Calculated properties

Calculations on pavonite (AgBi3S5) with r²SCAN yield a cell parameter a of 13.49 Å, a lattice parameter b of 4.037 Å, a c lattice constant of 16.60 Å, a crystallographic density Dx of 6.602 g/cm3, a nearest-neighbor distance averaged over all atoms of 2.635 Å and a cell angle beta (conventional cell) of 95.23 deg. Measurements on it find a = 13.305, b = 4.042, c = 16.417 Å (X-ray diffraction, on the paper's own axes) and a density of 6.8 g/cm³ (pavonite, calculated from X-ray cell). With PBEsol, we obtain for Ta3NbO10 (P1) (+3% uniaxial strain along [100], other dimensions held) an E_strain of 6.419 meV/atom and a σ (uniaxial, tension positive) of 6.104 GPa. Calculations on Mg3Zn3Se4Te2 (No. 156) with PET-OMAD-S+D3(BJ) (machine-learned potential) yield a VRH shear modulus G of 14.68 GPa, a VRH Young's modulus of 40.28 GPa, a single-crystal elastic constant C11 of 79.22 GPa, a single-crystal elastic constant C12 of 40.63 GPa, a single-crystal elastic constant C13 of 35.19 GPa and a single-crystal elastic constant C33 of 90.16 GPa. Calculations on In4AlN4As (No. 160) (-1.2% [0001] uniaxial strain) with r²SCAN yield a σ (uniaxial, tension positive) of -2.518 GPa. Calculations on Hf5C4O (No. 71) with HSE06 yield a mean density of states in a window of roughly ±0.2 eV centred on EF of 0.142 states/eV per atom. With evGW0@r2SCAN, we obtain for Cs2SrSnGeTe4 (Cm) (on the lattice of Cs2SrSnGeSe4) a calculated minimum direct band gap of 1.705 eV. With PET-OMAD-S (machine-learned potential), we obtain for intermetallic Zr6AuSn (No. 200) a formation energy from the elements of -0.41 eV/atom. Calculations on Sr2GeO4 (No. 139) with SevenNet-0 (machine-learned potential) yield a VRH shear modulus G of 63.09 GPa, a VRH Young's modulus of 159.1 GPa, a VRH Poisson's ratio of 0.261, a polycrystalline longitudinal elastic wave velocity vl of 5.968 km s⁻¹, a S-wave velocity of the polycrystalline material of 3.393 km s⁻¹ and a Debye characteristic temperature from elastic data of 471.6 K. With PET-MAD-S 1.6 (machine-learned potential), we obtain for post-aragonite CaCO3 (pressurized to 8 GPa) an atomic volume of 9.7 Å^3/atom. Experiment gives CaCO3 (R-3c) at ambient pressure a volume of 12.20 Å³/atom (diffraction). Calculations on intermetallic TaCo2Al5 (No. 139) with HSE06 yield a single-crystal elastic constant C33 of 283.0 GPa, a single-crystal elastic constant C44 of 121.0 GPa, a VRH Poisson's ratio of 0.201, a polycrystalline longitudinal elastic wave velocity vl of 6.947 km s⁻¹, a S-wave velocity of the polycrystalline material of 4.251 km s⁻¹ and a Debye characteristic temperature from elastic data of 587.9 K. With B1WC, we obtain for rubidium cobalt hydride (Rb3CoH6) (No. 225) a calculated minimum direct band gap of 3.982 eV. Calculations on intermetallic ZrTaCoNi3 (No. 160) with PBEsol yield an atomic volume of 12.9 Å^3/atom.